DFT (PBEsol) gives Pb2TiNbO6 [P4/mmm] a C33 of 334.1 GPa, a C44 of 61.54 GPa, a polycrystalline Poisson's ratio ν (Hill average) of 0.322, a polycrystalline P-wave velocity of 5.858 km s⁻¹, a transverse elastic wave velocity in the polycrystal of 3.000 km s⁻¹ and a Debye temperature Θ_D from the average sound velocity of 429.5 K. DFT (LDA) gives B4As3P [P-43m] a V/N of 12.8 Å^3/atom. DFT (PBEsol) gives LuScTa2O8 [C2] a formation energy per atom of -3.25 eV atom⁻¹. DFT (PBEsol) gives In2 Lu2 N7 Sc3 [R3m] a calculated bandgap energy of 0.50 eV. N12 gives CaS2 [Immm] (remark: without LO-TO splitting) an ω_max(Γ) of 493 1/cm. DFT (r2SCAN) predicts that As4 Be1 Pb1 Si1 Zn1 [I-4] (fixed BeZnGeSiAs4 cell) has an average DOS within approximately ±0.2 eV of the Fermi level of 0.014 states/eV per atom. DFT (LDA) predicts that scandium monosulfide [P6_3/mmc] has a V/N of 16.8 Å^3/atom. When ScS (Fm-3m) is measured, the volume is 17.23 Å³/atom (diffraction). DFT (r2SCAN) gives YInS2 [R-3m] a V/N of 25.8 Å^3/atom. DFT (LDA) predicts that Al1 Hf1 Ir1 Ru1 [F-43m] has a lowest q = 0 optical phonon frequency ν_opt (minus sign if imaginary) of 175.2 1/cm. HSE12 gives Ni6 Rh3 Sc2 Y1 [C2/m] (remark: doubtful: it relaxed to a cell whose proportions differ from the given one's by over 8%) an average DOS within approximately ±0.4 eV of the Fermi level of 0.239 states/eV per atom, a near-E_F spin polarization of -23.99 %, a maximum spin magnetic moment on a single atom of 0.851 Bohr magnetons and a mixing energy relative to ScRhNi2 and YRhNi2 in the P4/mmm structure of 7.542 meV atom⁻¹. DFT (r2SCAN) predicts that Li3 Sb1 Se4 [I-42m] (fixed Li3SbS4 cell) has an ε_s of 7.3. DFT (PBEsol) gives Hf1 Li2 Na2 O4 [C2/m] a bulk elastic modulus of 72 GPa. r²SCAN+D4 gives Cd1 Li1 Na1 O2 [P3m1] (-3% (11-20) biaxial strain) a V/N of 11.8 Å^3/atom. hybrid DFT (HSE06) predicts that Cu1 Ir1 Nb2 [P4/mmm] (fixed Nb2IrPd cell) has an average DOS within approximately ±0.2 eV of the Fermi level of 0.719 states/eV per atom and an avg. Fermi velocity v_F of 5.308 10⁵ m/s. DFT (r2SCAN) predicts that C1 N1 Nb4 [Cmmm] has a calculated density of 7.880 g cm⁻³, a mean nearest-neighbour distance of 2.134 Å, a lattice constant a of 7.242 Å, a b lattice parameter of 7.331 Å, a c lattice constant of 3.157 Å and an average distance from the Nb site to its 3 nearest neighbors of 2.167 Å. DFT (PBEsol) predicts that Ga1 In1 O7 Zn4 [P6_3/mmc] has a lowest q = 0 optical phonon frequency ν_opt (minus sign if imaginary) of 25.09 1/cm. GW (G0W0@r²SCAN) gives Ga1 In4 P3 Sb2 [Imm2] a calculated minimum direct energy gap of 0.479 eV. MACE-MPA-0 (machine-learned potential) predicts that ZrRuAuZn [I-4m2] has an isotropic shear modulus μ (Hill approximation) of 47.07 GPa, a polycrystalline Young's modulus (Hill) of 129.0 GPa, a C11 of 194.3 GPa, a C12 of 156.7 GPa, a C13 of 144.3 GPa and a C33 of 218.5 GPa. hybrid DFT (HSE06) gives Mo1 Rh1 [P2_1/m] (fixed TaRh cell) an average DOS within approximately ±0.2 eV of the Fermi level of 0.719 states/eV per atom and an avg. Fermi velocity v_F of 5.341 10⁵ m/s. r²SCAN+rVV10 gives Ga2Ge2TeS [P2/m] a V/N of 25.1 Å^3/atom. evGW0@r²SCAN predicts that O5 Sb1 V1 [P4/nmm] has a calculated minimum direct energy gap of 4.617 eV. DD-r²SCANH gives NaAgC2 [P4/mmm] a calculated bandgap energy of 2.97 eV. vdW-DF2 predicts that ordered HgS0.5Se0.5 [I-42d] has a calculated bandgap energy of 0.00 eV. PBEsol+D3 predicts that Cd3 Mg1 Se6 Zn2 [P3m1] (remark: doubtful: it includes the strain energy of another functional's geometry) has a formation energy per atom of -0.65 eV atom⁻¹.